Computed values

- rhombohedral carbon dioxide (CO<sub>2</sub>) [R-3m], under 3 GPa pressure: HSE06+D3 (remark: without LO-TO splitting) highest-frequency Γ mode without LO–TO splitting 2410 cm⁻¹ [experiment: CO2 (alpha-CO2 (cubic), Pa-3): highest zone-centre phonon = 2344 cm⁻¹ (film, 65 K, infrared transmission spectroscopy)]
- orthorhombic CsSnH [Ama2]: HSE06 (remark: without LO-TO splitting) highest-frequency Γ mode without LO–TO splitting 1570 cm⁻¹
- cubic LaCu<sub>4</sub>In [F-43m]: r2SCAN (remark: without LO-TO splitting) highest-frequency Γ mode without LO–TO splitting 215 cm⁻¹
- tetragonal Fe<sub>7</sub>Ga [I4/mmm], biaxially strained by -1.5% in the (110) plane: PBEsol (remark: without LO-TO splitting) highest-frequency Γ mode without LO–TO splitting 310 cm⁻¹
- orthorhombic ordered In<sub>0.8</sub>Ga<sub>0.2</sub>As [Imm2]: PBEsol (remark: without LO-TO splitting) highest-frequency Γ mode without LO–TO splitting 242 cm⁻¹ [experiment: In0.8Ga0.2As (alloy, F-43m): highest zone-centre phonon = 250 cm⁻¹ (far-infrared reflectivity)]
- hexagonal ScCu<sub>5</sub> [P6/mmm]: HSE06 (remark: without LO-TO splitting) highest-frequency Γ mode without LO–TO splitting 296 cm⁻¹
- VRh [Cmmm], +4.5% biaxial strain in the (100) plane: PBEsol (remark: without LO-TO splitting) highest-frequency Γ mode without LO–TO splitting 307 cm⁻¹
- GaAlP2 [Pmm2]: r²SCAN+D3(BJ)-ATM (remark: without LO-TO splitting) highest-frequency Γ mode without LO–TO splitting 462 cm⁻¹
- rhombohedral NaSbSe<sub>2</sub> [R-3m]: PBEsol (remark: without LO-TO splitting) highest-frequency Γ mode without LO–TO splitting 190 cm⁻¹
- orthorhombic Sc<sub>3</sub>HfN<sub>4</sub> [Cmmm]: PBEsol (remark: without LO-TO splitting) highest-frequency Γ mode without LO–TO splitting 635 cm⁻¹
- trigonal ordered W<sub>0.5</sub>Mo<sub>0.5</sub>Al<sub>5</sub> [P312]: PET-OMat-S (machine-learned potential) (remark: without LO-TO splitting) highest-frequency Γ mode without LO–TO splitting 392 cm⁻¹
- orthorhombic HfPb<sub>2</sub> [Cmcm]: MACE-MPA-0 (machine-learned potential) (remark: without LO-TO splitting) highest-frequency Γ mode without LO–TO splitting 117 cm⁻¹
- tetragonal WRu<sub>3</sub>Al<sub>2</sub> [P4/mmm], biaxially strained by -2% in the (100) plane: PET-OMat-S (machine-learned potential) (remark: without LO-TO splitting) highest-frequency Γ mode without LO–TO splitting 382 cm⁻¹
- hexagonal germanium diselenide (GeSe<sub>2</sub>) [P6<sub>3</sub>mc], biaxially strained by -3% in the (0001) plane: r²SCAN+rVV10 (remark: without LO-TO splitting) highest-frequency Γ mode without LO–TO splitting 310 cm⁻¹
- monoclinic Ca<sub>2</sub>Si<sub>3</sub>O<sub>8</sub> [C2/m], same cell size and shape as Ca<sub>2</sub>Ge<sub>3</sub>O<sub>8</sub>: PBEsol (remark: without LO-TO splitting) highest-frequency Γ mode without LO–TO splitting 723 cm⁻¹
- tetragonal Sr<sub>3</sub>ZnN<sub>2</sub>O [P4/mmm]: MACE-MPA-0+D3(BJ) (machine-learned potential) (remark: without LO-TO splitting) highest-frequency Γ mode without LO–TO splitting 657 cm⁻¹
- NbGeAs [I4mm]: r2SCAN (remark: without LO-TO splitting) highest-frequency Γ mode without LO–TO splitting 224 cm⁻¹
- trigonal Hf<sub>2</sub>PtSe<sub>6</sub> [P-3m1]: optB88-vdW (remark: without LO-TO splitting) highest-frequency Γ mode without LO–TO splitting 229 cm⁻¹
- tetragonal HgCu<sub>4</sub> [I4/m]: PBEsol (remark: without LO-TO splitting) highest-frequency Γ mode without LO–TO splitting 203 cm⁻¹
- hexagonal YTeH [P6<sub>3</sub>/mmc]: PBEsol (remark: without LO-TO splitting) highest-frequency Γ mode without LO–TO splitting 961 cm⁻¹
- tetragonal Cs<sub>2</sub>CaH<sub>2</sub>F<sub>2</sub> [I4/mmm], under 2 GPa pressure: PBEsol (remark: without LO-TO splitting) highest-frequency Γ mode without LO–TO splitting 1009 cm⁻¹
- fluorite cadmium fluoride [Fm-3m]: PBEsol (remark: without LO-TO splitting) highest-frequency Γ mode without LO–TO splitting 304 cm⁻¹ [experiment: highest zone-centre phonon = 315 cm⁻¹ (300 K, Raman scattering)]
- orthorhombic B<sub>2</sub>PAs [Pmc2<sub>1</sub>], biaxially strained by +2.4% in the (001) plane: r2SCAN (remark: without LO-TO splitting) highest-frequency Γ mode without LO–TO splitting 751 cm⁻¹
- cubic ZrRuCoAl [F-43m]: PBEsol (remark: without LO-TO splitting) highest-frequency Γ mode without LO–TO splitting 299 cm⁻¹
- Si3GeC6 [Cm], +0.75% biaxial strain in the (100) plane: HSE06 (remark: without LO-TO splitting) highest-frequency Γ mode without LO–TO splitting 989 cm⁻¹
- Cd3HgTe4 [P-43m]: PBEsol (remark: without LO-TO splitting) highest-frequency Γ mode without LO–TO splitting 147 cm⁻¹
- trigonal Ca<sub>3</sub>Mg<sub>2</sub>Cu<sub>2</sub>As<sub>4</sub> [P-3m1]: PBEsol (remark: without LO-TO splitting) highest-frequency Γ mode without LO–TO splitting 303 cm⁻¹
- tetragonal silica (SiO<sub>2</sub>) [I-42d], uniaxial [110] strain of +3%, laterally clamped: PBEsol (remark: without LO-TO splitting) highest-frequency Γ mode without LO–TO splitting 1113 cm⁻¹ [experiment: unstrained SiO2 (P42/mnm): highest zone-centre phonon = 966.2 cm⁻¹ (Raman)]
- monoclinic Na<sub>2</sub>Se<sub>5</sub> [C2/m]: r2SCAN (remark: without LO-TO splitting) highest-frequency Γ mode without LO–TO splitting 260 cm⁻¹
- NaN3 [C2/m]: PBEsol (remark: without LO-TO splitting) highest-frequency Γ mode without LO–TO splitting 2212 cm⁻¹
- cubic MgZrAuZn [F-43m], same cell size and shape as MgZrAuAg: WC (remark: without LO-TO splitting) highest-frequency Γ mode without LO–TO splitting 240 cm⁻¹
- TaVWRu [P4mm], -4.5% uniaxial strain along [110]: r2SCAN (remark: without LO-TO splitting) highest-frequency Γ mode without LO–TO splitting 306 cm⁻¹